Computed values

r²SCAN predicts that Mg3NF3 (Pm-3m) has a volume of 10.6 Å³/atom. When Mg3NF3 (Pm-3m) is measured, the volume is 10.71 Å³/atom (diffraction). r²SCAN predicts that GaNbO4 (C2/m) has a density of 5.04 g/cm³, an energy above competing phases of -11 meV/atom and a cohesive energy of 6.00 eV/atom. r2SCAN+rVV10 predicts that a (10-14)-oriented surface of La2MgAl3 intermetallic (R-3m) has a surface energy of 1.30 J/m2. r²SCAN predicts that Bi5O2S5 (C2/m) has a net magnetic moment of 0.00 μB/atom. HSE predicts that the barium calcium aluminum fluoride BaCaAlF7 (P2/c) has a calculated least direct gap of 9.61 eV. GGA-PBEsol gives CuSi (Immm) a volume of 13.7 Å³/atom. r2SCAN+rVV10 gives defect chalcopyrite cadmium gallium telluride a density of 5.66 g/cm³, an energy above competing phases of -16 meV/atom and a cohesive energy of 2.93 eV/atom. Measurements on it find a density of 5.77 g/cm³ (defect chalcopyrite). r²SCAN gives CuF (Fm-3m) a formation energy of -0.95 eV/atom. r²SCAN gives the titanium vanadium silicide Ti2VSi2 (P4/mbm) (remark: the magnetic order is undecided) a net magnetic moment of 0.00 μB/atom. r²SCAN gives a (130)-oriented surface of Ru2Ir intermetallic (Cmcm) a surface energy of 3.13 J/m2. r²SCAN gives the (010) surface of Rh4Al13 (C2/m) a surface energy of 1.24 J/m2. r²SCAN gives the magnesium zinc oxide MgZn7O8 (P3m1) a shear modulus of 43 GPa and a Young's modulus of 117 GPa. HISS gives the calcium cadmium oxide CaCdO2 (P4/mmm) a calculated band gap by HISS of 2.65 eV and a calculated excess of the least direct gap over the band gap by HISS of 1.17 eV. Experiment gives Cd0.5Ca0.5O (alloy, Fm-3m) an optical gap of 2.83 eV. r²SCAN gives the (001) surface of Co2Si (Pnma) an adsorption energy of whole H2O in r2SCAN of -0.59 eV. r²SCAN gives the yttrium zirconium silicide Y4ZrSi3 (P-31m) a largest atomic moment of 0.08 μB, a magnetisation of 0.01 T and a size of the spin polarisation at Fermi level of 9 %. G0W0 from r2SCAN gives Pb2IBrF2 (P4mm) a calculated band gap by G0W0 of 3.81 eV. r2SCAN+rVV10 gives HoCuSeS (P3m1) a volume of 21.2 Å³/atom. r2SCAN+rVV10 gives the vanadium antimonide V3Sb4 (C2/m) (remark: metallic, and in good metals electrons carry most of the heat) a Debye mean of the sound speeds of 3.09 km/s, a highest sound speed in any direction of 5.32 km/s, a lowest sound speed in any direction of 2.30 km/s, an acoustic impedance of a polycrystal of 34.0 MRayl and a least lattice thermal conductivity at 300 K by Cahill's model of 0.70 W/(m K). the study of a defect (r2SCAN+rVV10, against HSE06's band edges) gives Ge on Sb's site in Mg3Sb2 (P-3m1) a defect's formation energy in mid-gap, under the growth that favours it of 0.43 eV. G0W0 with the Bethe-Salpeter equation (from r2SCAN) gives HfSe2Br2 (C2/m) a calculated optical gap by G0W0 and the Bethe-Salpeter equation of 2.12 eV, an energy of the lowest direct exciton by G0W0 and the Bethe-Salpeter equation of 2.14 eV and a calculated binding energy of the exciton that the optical gap counts of 0.39 eV. HSE06 with spin-orbit coupling where it matters, averaged at 300 K, over all directions predicts that the bismuth iridium sulfide BiIrS (P2_13) has a mean hole mass in HSE06 of 0.39 mₑ. r2SCAN+rVV10 predicts that HfGeS3 (Pnma) has a formation energy of -1.20 eV/atom. r²SCAN gives the thulium hafnium nitride Tm3HfN4 (Cmmm) a shear modulus of 165 GPa and a Young's modulus of 393 GPa. r2SCAN+rVV10 gives the barium niobium oxide Ba5Nb4O15 (P-3m1) a density of 6.31 g/cm³, an energy above competing phases of -58 meV/atom and a cohesive energy of 6.65 eV/atom.